DFT results

Mg2Co2Ge [P4/mbm] | hybrid DFT (HSE06) | N(E) within ~0.2 eV of EF 0.254 states/eV per atom | spin polarization near EF -7.84 % | maximum local spin moment 1.867 μB
cubic Laves phase ZrCo2 | BLYP | N(E) within ~0.2 eV of EF 1.237 states/eV per atom
MnNi6Cu [P4/mmm] | DFT (r2SCAN) | vt (polycrystal) 3.224 km/s | Debye temperature from elastic constants 482.7 K
delafossite CuMnO2 [R-3m] | DFT (r2SCAN) | volume per atom 11 Å3/atom; vs experiment: CuMnO2 (C2/m): volume 11.38 Å³/atom (diffraction)
mercury sulfide [P3m1] | DFT (PBEsol) | volume per atom 25 Å3/atom; vs experiment: HgS (F-43m): volume 25.05 Å³/atom (diffraction)
Cd2SeO [P-4m2] | PBEsol+U | volume per atom 21 Å3/atom
MgCd3Po4 [P-43m] | LAK (remark: doubtful: the gap is so narrow that the bands may be inverted) | CBM effective mass 0.02 m0
BeHgZn2Se4 [R3m], uniaxial strain ε = +2% along [0001] | hybrid DFT (HSE06) | computed smallest direct gap 1.188 eV